Within PET-MAD-S 1.6 (machine-learned potential), Ni2AuSn (space group Cmcm) (+2.4% uniaxial strain along [100]) is found to have a volume per atom of 14 Å³ per atom. Within r2SCAN+D3(BJ), ordered In0.25Ga0.25Al0.5N (space group P-42m) (+0.5% biaxial strain in the (001) plane) is found to have a volume per atom of 12 Å³ per atom. Within optB88-vdW, 2H-tungsten diselenide (-2.4% uniaxial strain along [0001]) is found to have a volume per atom of 21 Å³ per atom. Experiment gives unstrained WSe2 (P63/mmc) a volume of 20.26 Å³/atom (diffraction). Within PBEsol, ZrTaC2 (space group P3m1) is found to have a volume per atom of 12 Å³ per atom. 4H-germanium was studied in PBE, where its volume per atom equals 24 Å³ per atom. Measurements on Ge (Fd-3m) find a volume of 22.64 Å³/atom (298 K, diffraction). Within PBEsol, rutile WO2 (space group P42/mnm) is found to have a volume per atom of 11 Å³ per atom. In the lab, WO2 (P21/c) shows a volume of 11.09 Å³/atom (diffraction). Within SevenNet-0 (machine-learned potential), ordered Fe2As0.5P0.5 (space group P4mm) (-2.4% biaxial strain in the (001) plane) is found to have a volume per atom of 12 Å³ per atom. titanium monosilicide (space group Cmmm) was studied in PET-OMAD-S (machine-learned potential), where its volume per atom equals 14 Å³ per atom. Within PBE, ordered AlSe0.5S0.5 (space group Pmn21) (+1.6% uniaxial strain along [100]) is found to have a volume per atom of 26 Å³ per atom. FeCr2Se4 (space group C2/m) (-1.5% biaxial strain in the (010) plane) was studied in LDA, where its volume per atom equals 15 Å³ per atom. Within PET-OMAD-S (machine-learned potential), hexagonal Pd2Ge (space group P-62m) (+3% biaxial strain in the (0001) plane) is found to have a volume per atom of 15 Å³ per atom. Within r2SCAN, ordered Mn3In0.5Ga0.5C (space group Fm-3m) (no spin) is found to have a volume per atom of 11 Å³ per atom.